First-principles data

## Ga4AlP2As3 (Imm2), +1.2% biaxial strain in the (010) plane
DFT (PBEsol) results
V/N: 22.1 Å^3/atom

## Tl (Im-3m)
DFT (PBEsol) results
V/N: 28.5 Å^3/atom
lab value: volume 29.25 Å³/atom (diffraction)

## Au<sub>5</sub>Zn<sub>3</sub> (P4/mmm), (001) in-plane biaxial strain of +1%
PET-MAD-S 1.6 (machine-learned potential) results
V/N: 16.3 Å^3/atom

## S (Cmcm)
PET-MAD-S 1.6+D3(BJ) (machine-learned potential) results
V/N: 24.0 Å^3/atom
lab value: S (Fddd): volume 25.76 Å³/atom (298 K, diffraction)

## MoTi<sub>2</sub>Zn<sub>2</sub>Zr (Cmmm), uniaxial strain ε = +1.5% along [001]
DFT (r2SCAN) results
V/N: 16.6 Å^3/atom

## AgF<sub>6</sub>GaSn (P3)
rev-vdW-DF2 results
V/N: 13.7 Å^3/atom

## Ga<sub>3</sub>TiV<sub>2</sub> (Cmmm)
hybrid DFT (HSE06) results
V/N: 14.3 Å^3/atom

## AlTaZr (P6<sub>3</sub>/mmc)
DFT (r2SCAN) results
V/N: 18.6 Å^3/atom

## ZrTi4Ir (C2/m), +0.75% biaxial strain in the (001) plane
DFT (PBEsol) results
V/N: 16.8 Å^3/atom

## Al<sub>5</sub>GaN<sub>6</sub>Zr<sub>12</sub> (P-62m)
PET-OMat-S (machine-learned potential) results
V/N: 16.5 Å^3/atom

## ClGa<sub>2</sub>IS<sub>2</sub> (Pmm2)
rev-vdW-DF2 results
V/N: 23.8 Å^3/atom

## NbS2 (R-3m)
GFN1-xTB (tight binding) results
V/N: 16.0 Å^3/atom

## Co<sub>2</sub>La<sub>6</sub>Pd (P-31m)
DFT (PBEsol) results
V/N: 30.2 Å^3/atom

## SeSn<sub>3</sub>Te<sub>2</sub> (P-3m1), uniaxial strain ε = -1% along [0001]
AM05 results
V/N: 30.0 Å^3/atom

## TiIn2AlO6 (R3)
CHGNet 0.3.0 (machine-learned potential) results
V/N: 11.2 Å^3/atom

## Ge<sub>5</sub>SrTe<sub>6</sub> (C2/m)
DFT (PBEsol) results
V/N: 27.5 Å^3/atom

## Pb<sub>4</sub>Se<sub>5</sub>Sn (R-3m), uniaxial strain ε = +1.2% along [1-100]
DFT (r2SCAN) results
V/N: 29.2 Å^3/atom

## Rh5Cu2 (Immm)
HSE12s results
V/N: 13.1 Å^3/atom

## Al<sub>3</sub>AsGa<sub>4</sub>P<sub>6</sub> (R3m), (10-10) in-plane biaxial strain of -1%
PET-OMAD-S (machine-learned potential) results
V/N: 20.3 Å^3/atom

## Ni<sub>5</sub>Ti (P6<sub>3</sub>/mmc)
r2SCAN+rVV10 results
V/N: 11.3 Å^3/atom

## IrNiSi (P4/nmm), under 1.5 GPa pressure
DFT (PBEsol) results
V/N: 12.1 Å^3/atom

## K2NiF4-type F<sub>4</sub>Rb<sub>2</sub>Zn
PET-MAD-S 1.6 (machine-learned potential) results
V/N: 16.6 Å^3/atom

## RhSnTe (P21/c)
MACE-MPA-0 (machine-learned potential) results
V/N: 23.0 Å^3/atom

## Au<sub>5</sub>CuIn<sub>2</sub> (Pmm2)
DFT (PBEsol) results
V/N: 17.3 Å^3/atom